First-principles data

Q: What does DD-PBE0 give for a neutral Ba vacancy (site 2 of 3) in Ba4Bi2O (space group P21/m) (28-atom cell) (remark: doubtful: the cell, or its vacuum, may be too small for this result)?
A: The computed widest gap in the density of states around E_F is 1.037 eV and the computed energy of the lowest unoccupied state relative to the highest occupied state is 1.037 eV.

Q: What does rVV10 give for Sn2ZnO3 (space group Pmn21)?
A: The computed widest gap in the density of states around E_F is 1.119 eV and the computed energy of the lowest unoccupied state relative to the highest occupied state is 1.119 eV.

In the lab, Cd0.25Zn0.75S (alloy, P63mc) shows a band gap of 3.2 eV (film, optical absorption).
Task: estimate the RS-DDH result for the neutral point defect V_{S} (site 1 of 4) in CdZn3S4 (space group R3m) (32-atom simulation cell).
Answer: computed widest gap in the density of states around E_F 2.632 eV and computed energy of the lowest unoccupied state relative to the highest occupied state 2.632 eV

Q: What does evGW@r2SCAN give for the neutral point defect Cd_{Al} in Cd4Al6O12S (space group I-43m) (46-atom simulation cell)?
A: The computed widest gap in the density of states around E_F is 2.381 eV.

Task: estimate the r2SCANh result for Re substituting for Bi in Bi2O2Se (space group I4/mmm) (1 in 18) (remark: doubtful).
Answer: computed widest gap in the density of states around E_F 0.661 eV

Task: estimate the DD-PBE0 result for As substituting for S (next to 2 Cd and 2 Zn) in CdZn2S3 (space group P31m) (1 in 18).
Answer: computed widest gap in the density of states around E_F 1.407 eV, net spin magnetic moment per cell 1 μB and maximum site-projected spin moment 0.276 μB

Task: estimate the HSE06+D3(BJ) result for a neutral S vacancy (site 2 of 3) in In8Te2Se3S3 (space group Pm) (32-atom cell).
Answer: computed widest gap in the density of states around E_F 0.797 eV and computed energy of the lowest unoccupied state relative to the highest occupied state 0.797 eV

Task: estimate the PBEsol result for the neutral point defect Zn_{Te} in CdZn3Se3Te (space group R3m) (32-atom simulation cell) (remark: doubtful: the moment doesn't fit the electron count, so bands are partly filled on this k-mesh).
Answer: computed widest gap in the density of states around E_F 0.829 eV and computed energy of the lowest unoccupied state relative to the highest occupied state 0.000 eV

Task: estimate the HSE06 result for the point defect Bi_{Te} (site 5 of 5) in Be3Zn3SeTe5 (space group P3m1) (1/15 substitution).
Answer: computed widest gap in the density of states around E_F 1.147 eV and computed energy of the lowest unoccupied state relative to the highest occupied state 0.000 eV

Q: What does HSE06 give for CuGa4AlTe8 (space group P-42m)?
A: The computed widest gap in the density of states around E_F is 1.015 eV and the computed energy of the lowest unoccupied state relative to the highest occupied state is 1.015 eV.

Task: estimate the PBEsol result for the neutral point defect V_{K} in K2P2O5F2 (space group C2/c) (44-atom simulation cell).
Answer: computed widest gap in the density of states around E_F 5.238 eV and computed energy of the lowest unoccupied state relative to the highest occupied state 0.000 eV

Measurements on Si (P63/mmc) find a band gap of 1.2 eV (4-layer polytype, optical transmission).
Task: estimate the GFN1-xTB (tight binding) result for hexagonal diamond Si (space group P63/mmc).
Answer: computed widest gap in the density of states around E_F 0.460 eV and computed energy of the lowest unoccupied state relative to the highest occupied state 0.460 eV

Measurements on undoped SnO2 (rutile, P42/mnm) find a band gap of 3.5 eV.
Task: estimate the HSE06 result for the point defect Na_{Sn} in rutile SnO2 (25% Na-doped) (remark: doubtful).
Answer: computed widest gap in the density of states around E_F 1.080 eV

Task: estimate the HSE06 result for an atomically thin sheet of YI3.
Answer: computed widest gap in the density of states around E_F 2.893 eV and computed energy of the lowest unoccupied state relative to the highest occupied state 2.893 eV

Q: What does LDA give for GeAs2Te4 (space group R-3m)?
A: The computed widest gap in the density of states around E_F is 0.270 eV and the computed energy of the lowest unoccupied state relative to the highest occupied state is 0.270 eV.

Task: estimate the PBEsol result for the point defect Cd_{In} (site 1 of 5) in In5Al2NP6 (space group Cm) (10% Cd-doped).
Answer: computed widest gap in the density of states around E_F 0.529 eV and computed energy of the lowest unoccupied state relative to the highest occupied state 0.000 eV

Q: What does HSE06 give for the neutral point defect V_{O} (next to 1 Ge and 2 Sn) in SnGeO4 (space group C2/m) (36-atom simulation cell)?
A: The computed widest gap in the density of states around E_F is 2.840 eV and the computed energy of the lowest unoccupied state relative to the highest occupied state is 2.840 eV.

Q: What does r2SCAN0 give for CsCaAt3 (space group Cmcm)?
A: The computed widest gap in the density of states around E_F is 4.629 eV and the computed energy of the lowest unoccupied state relative to the highest occupied state is 4.629 eV.

Task: estimate the HSE06 result for CdHgTe2 (space group P3m1).
Answer: computed widest gap in the density of states around E_F 0.654 eV and computed energy of the lowest unoccupied state relative to the highest occupied state 0.654 eV

Task: estimate the PBEsol result for the neutral point defect V_{Se} (site 1 of 2) in YScCu2O2Se2 (space group P4mm) (32-atom simulation cell).
Answer: computed widest gap in the density of states around E_F 0.980 eV and computed energy of the lowest unoccupied state relative to the highest occupied state 0.980 eV

Q: What does r²SCAN give for the neutral point defect V_{Hg} in Hg3S2F2 (space group I213) (28-atom simulation cell) (remark: doubtful: the cell, or its vacuum, may be too small for this result)?
A: The computed widest gap in the density of states around E_F is 2.267 eV and the computed energy of the lowest unoccupied state relative to the highest occupied state is 2.267 eV.

Q: What does GW (G0W0@HSE06) give for Bi substituting for Sn in Na2CoSnO4 (space group P2/m) (1 in 4) (remark: doubtful)?
A: The computed widest gap in the density of states around E_F is 1.827 eV.

Task: estimate the HISS result for the neutral point defect S_{i} in Cu2CdSnS3Se (space group Cm) (32-atom simulation cell).
Answer: computed widest gap in the density of states around E_F 1.412 eV and computed energy of the lowest unoccupied state relative to the highest occupied state 1.412 eV

When ZrSiO4 (amorphous) is measured, the band gap is 6.0 eV.
Task: estimate the DSH result for scheelite-type ZrSiO4.
Answer: computed widest gap in the density of states around E_F 7.301 eV and computed energy of the lowest unoccupied state relative to the highest occupied state 7.301 eV

Q: What does HSE06 give for the neutral point defect V_{Na} in Fr2NaAsBr6 (space group Fm-3m) (40-atom simulation cell) (remark: doubtful: the run may have ended in a false, metastable or unconverged electronic or spin state)?
A: The computed widest gap in the density of states around E_F is 2.859 eV.

Q: What does HSE06 give for the point defect P_{S} (site 1 of 3) in Ag2BiAlS4 (space group Pmn21) (6.25% P-doped)?
A: The computed widest gap in the density of states around E_F is 1.284 eV, the computed energy of the lowest unoccupied state relative to the highest occupied state is 0.447 eV, the net spin magnetic moment per cell is 1 μB and the maximum site-projected spin moment is 0.311 μB.

Q: What does PBEsol+D3 give for a neutral Te vacancy (site 3 of 8) in BiSb5SeTe8 (space group P1) (30-atom cell)?
A: The computed widest gap in the density of states around E_F is 0.293 eV and the computed energy of the lowest unoccupied state relative to the highest occupied state is 0.293 eV.

In the lab, CaMoO4 (I41/a) shows a band gap of 3.79 eV (tetragonal scheelite, powder, UV-vis diffuse reflectance).
Q: What does GW (G0W0@r2SCAN) give for powellite (CaMoO4)?
A: The computed widest gap in the density of states around E_F is 5.791 eV and the computed energy of the lowest unoccupied state relative to the highest occupied state is 5.791 eV.

Q: What does r2SCAN+D3(BJ)-ATM give for the point defect Sb_{Te} (site 3 of 4) in MgCd5S2Te4 (space group P3m1) (1/12 substitution) (remark: doubtful: the moment doesn't fit the electron count, so bands are partly filled on this k-mesh)?
A: The computed widest gap in the density of states around E_F is 0.294 eV and the computed energy of the lowest unoccupied state relative to the highest occupied state is 0.000 eV.

Q: What does PBEsol give for BeV2O6 (space group C2)?
A: The computed widest gap in the density of states around E_F is 2.381 eV and the computed energy of the lowest unoccupied state relative to the highest occupied state is 2.381 eV.

As measured, undoped LiTaO3 (R3c) has a band gap of 4.53 eV (powder, diffuse reflectance).
Q: What does r²SCAN give for the point defect Co_{Ta} in ferroelectric LiTaO3 (1/8 substitution)?
A: The computed widest gap in the density of states around E_F is 1.213 eV and the computed energy of the lowest unoccupied state relative to the highest occupied state is 0.000 eV.

Q: What does vdW-DF-C09 give for the neutral point defect K_{Cs} in CsKPdH2 (space group I4mm) (25-atom simulation cell)?
A: The computed widest gap in the density of states around E_F is 1.176 eV and the computed energy of the lowest unoccupied state relative to the highest occupied state is 1.176 eV.